DFT results

Formula & Case & Method & Remark & Result & lab value \\
\hline
amorphous indium gallium zinc oxide with an atomic ratio of In:Ga:Zn = 2:3:1 & Ga atom (with a share of the trapped electrons; neighbours O at 1.95, 1.98 and 2.02 Å; nearest metal In at 2.84 Å; 4.28 Å from the defect) at an O vacancy holding one H (charge -1; as H on metal; the missing O was bonded to 1 In and 2 Ga; nearest metals Ga at 1.6 Å, Ga at 2.2 Å, In at 2.5 Å, Ga at 2.7 Å and Ga at 3.5 Å) & LAK ΔSCF on r2SCAN geometries & not checked against measurements; a learned potential made the glass; it may ionize in a larger cell; metals trap two of the electrons, and in HSE06 such forms are almost never as stable as charge +1; without the cell's charged background, about 0.2 eV higher per unit of positive charge & Ga 2p chemical shift in binding energy, referenced to the average of all Ga sites in the defect-free film -0.63 eV & - \\
Si$_{0.75}$Ge$_{0.25}$(001)/SiO$_2$ interface with Si$_{0.75}$Ge$_{0.25}$ pseudomorphically strained to Si & Si dangling bond (backed by two Si and one Ge, a centre of the Pb family) near the interface, 0.9 Å into the Si0.75Ge0.25 from interface 1, total charge 0, reaction: Si-H + HF → Si-F + H2 & HSE06 & one path at one site in one model; the products have a lower arrangement; not checked against measurements & energy of the transition state relative to the final state 1.95 eV; energy of reaction (final minus initial state) -0.34 eV & - \\
InGaZnO$_4$ (amorphous, low density, 5.24 g/cm³) & O atom (bonded to 1 In, 1 Ga and 1 Zn; 2.54 Å from the defect) at interstitial H (charge -1; as a hydroxyl; nearest metals Ga at 2.5 Å, In at 2.6 Å, In at 2.8 Å, In at 2.8 Å and In at 3.1 Å) & r2SCAN & such values missed their lab check; a learned potential made the glass; metals trap two of the electrons, and in HSE06 such forms are almost never as stable as charge +1 & ¹⁷O C_Q 4.42 MHz; quadrupole asymmetry parameter η 0.30 & - \\
bimolecular gas-phase exchange SiHCl$_3$ + BH$_3$ → SiH$_2$Cl$_2$ + BH$_2$Cl & - & ωB97M-V//ωB97X-D3(BJ) & - & Eckart tunneling correction factor for the highest transition state at 100 °C 1; Eckart tunneling correction factor for the highest transition state at 200 °C 1; Eckart tunneling correction factor for the highest transition state at 300 °C 1; Eckart tunneling correction factor for the highest transition state at 400 °C 1 & - \\
reaction 3 [AlCl3]2(g) + 1/2 [ScI3]2(g) + 6 H2(g) → Al3Sc(s) + 3 AlCl2I(g) + 12 HCl(g) & - & ωB97M-V with measured sublimation enthalpies and rev-vdW-DF2's formation energy of the solid & this method missed its lab check & enthalpy of reaction at 298 K 16.60 eV & - \\
B2 on Ru(10$\bar{1}$5) & - & r2SCAN+rVV10//rev-vdW-DF2 & the same calculation in rev-vdW-DF2 missed its lab check; some starts fell apart, so it may be short-lived & formation energy referenced to gas-phase BH$_3$ and H$_2$ -3.16 eV & - \\
m-ZrO$_2$ & fluorine interstitial, net spin 1 μB at charge 0 and 0 μB at charge -1, in a metastable form at charge 0 & HISS + one-dimensional multiphonon theory with HSE06 coupling & the host also self-traps holes; from an extrapolated curve; near or past the s-wave limit, so it only shows fast capture; such values missed their lab check badly, and real capture can be far faster & direct multiphonon hole capture cross-section at 300 K, charge state -1 1.6e-13 cm² & - \\
OH-terminated amorphous SiO$_2$ (4.1 OH nm⁻²) & reaction O-H* + HfCp2Me2 → O-Hf(C5H5)2Me* + CH4 (HfCp2Me2 = bis(cyclopentadienyl)dimethylhafnium) at a full inhibitor layer of bis(dimethylamino)dimethylsilane (bound by SiMe2(NMe2)2 + H* → SiC4H12N* + C2H7N; 2.1 per nm²), less one molecule per cell,, 1.45 nm² cell & r2SCAN+rVV10 & not checked against measurements; one patch of a glass that a learned potential made; the reference layer relaxed to a lower form; the slab has a lower form & ΔE$_{TS}$ (vs. separated reactants) 0.01 eV; activation barrier relative to the adsorbed state 0.83 eV; TS energy on the inhibited surface relative to that on the uninhibited surface, each at its best site 0.75 eV; adsorbed-product state energy with respect to the isolated reactants -2.15 eV; reaction energy from the separated reactants to the separated products -2.05 eV & - \\
Si(111), with one H on each top Si atom & ordered monolayer of the alkyne C6H10 (Si-H* + R-C≡CH → Si-CH=CHR*, R = butyl) & rev-vdW-DF2 & this kind of calculation missed its lab check & surface coverage that minimizes the energy per molecule (out of 3.13, 3.91 and 5.21) 3.91 molecules/nm² & - \\
CH$_4$ on the Si-terminated (021) facet of TiSi$_2$ in the C49 structure (axis convention a < c < b) & - & r2SCAN+rVV10//rev-vdW-DF2 & the same calculation in rev-vdW-DF2 missed its lab check on binding energies & ΔG$_{ads}$ (harmonic approximation, 200 °C, 10 Pa) 0.68 eV; ΔG$_{ads}$ (harmonic approximation, 300 °C, 10 Pa) 0.83 eV; ΔG$_{ads}$ (harmonic approximation, 400 °C, 10 Pa) 0.98 eV & - \\
amorphous indium gallium zinc oxide with an atomic ratio of In:Ga:Zn = 1:3:6 & O atom (bonded to 1 In, 1 Ga and 1 Zn; 3.64 Å from the defect) at an O vacancy (charge 0; the missing O was bonded to 1 Ga and 2 Zn; nearest metals Zn at 1.6 Å, Ga at 1.6 Å, Zn at 2.2 Å, Zn at 2.6 Å and Ga at 3.3 Å) & LAK on r2SCAN geometries & such values missed their lab check; a learned potential made the glass & ¹⁷O C_Q 4.69 MHz & - \\
CH$_3$CCHC(CH$_3$)O(ads) → CH$_3$CCH(ads) + CH$_3$CO(ads) on CoSi$_2$(111) with Si termination & - & r2SCAN+rVV10//rev-vdW-DF2 & the same calculation in rev-vdW-DF2 missed its lab check & activation energy from the adsorbed reactant 0.37 eV & - \\
wurtzite-structure ZnO containing 25 at.% lithium and 25 at.% boron relative to total cations & stress-free, one quasi-random Zn24Li12B12O48 cell & LDA & not checked against measurements & open-circuit LA velocity along c, v$_L$^D 5.17 km/s & - \\
clean W(110) single-crystal surface & ordered monolayer of the carboxylic acid C9H18O2 (R-COOH → RCOO* + ½ H2, R = octyl), 3.54 molecules per nm², 1 per cell & rev-vdW-DF2 & this kind of calculation missed its lab check; a carboxylate has bent over, and binds through its carbon too & d$_{SAM}$ (top uncoated-surface atom to top adsorbate atom, excl. H) 8.3 Å & - \\
clean TiN (100) facet & bis(cyclopentadienyl)ruthenium adsorbed on a full inhibitor layer of ethanol (bound by EtOH → C2H5O* + ½ H2; 6.7 per nm²), less one molecule per cell,, 1.78 nm² cell & r2SCAN+rVV10 & its electronic state is in doubt & d$_{min}$(H_molecule–H_inhibitor) 2.19 Å; height of the precursor Ru atom above the topmost heavy atom of the undisturbed layer 2.3 Å; Q$_{Bader}$(adsorbate) 0.02 e & - \\
α′-Ag$_3$In & - & RPBE & - & lattice parameter a 4.299 Å & a = 4.144 Å (diffraction) \\